Simulation summary

DFT-PBEsol predicts that Sr2Au3Ge (R-3m, no. 166) ((0001) biaxial strain, ε = +0.75%) has a mean atomic volume of 22.1 Å3/atom.
rSCAN gives PdAuIn2 (P-3m1, no. 164) a calculated E_gap of 0.00 eV.
DFT (LDA) gives Ge5SSe2Te2 (Cm, no. 8) (remark: doubtful: it relaxed to a cell whose proportions differ from the given one's by over 8%) a mean atomic volume of 22.7 Å3/atom.
DD-r2SCANH gives InSiTe3 (R-3, no. 148) a calculated E_gap of 1.43 eV.
When unstrained NiTi (P21/m) is measured, the volume is 13.70 Å³/atom (diffraction). HISS gives B19′ NiTi (ε_[100] = +1%, uniaxial) a mean atomic volume of 13.3 Å3/atom.
DFT (LDA) gives Ti3Mo3Ge2Si (P-62m, no. 189) (ε_[0001] = +2%, uniaxial) a mean atomic volume of 14.9 Å3/atom.
DFT-HSE06 predicts that MgGdPtGe2 (I-4m2, no. 119) has an incompressibility of 105 GPa.
Experiment gives unstrained ZnO (P63mc) a volume of 11.80 Å³/atom (diffraction). DFT-r2SCAN predicts that wurtzite ZnO (P6_3mc, no. 186) ((10-10) biaxial strain, ε = -0.75%) has a mean atomic volume of 11.7 Å3/atom.
PET-OMat-S (machine-learned potential) gives BaAlGaB2O7 (R3, no. 146) (ε_[11-20] = -1.2%, uniaxial) a mean atomic volume of 15.6 Å3/atom.
DFT-r2SCAN predicts that ZrNb3C3 (R3m, no. 160) (pressure: 4.5 GPa) has an a-axis lattice constant of 3.156 angstrom, a unit-cell edge length c of 31.06 angstrom, a crystal density of 7.548 g/cc, a ⟨d_NN⟩ of 2.210 angstrom, a shortest Zr nearest-neighbour distance of 2.266 angstrom and a d_max from Zr to its first coordination shell of 2.266 angstrom.
AM05 predicts that BaNiSO (Cmcm, no. 63) has a density of electronic states g(E) within roughly 0.4 eV on either side of the Fermi level of 0.730 states/eV per atom.
DFT-HSE06 gives YNi4Ge (Cmmm) (remark: without LO-TO splitting) a highest Γ-point phonon frequency of 312 cm-1.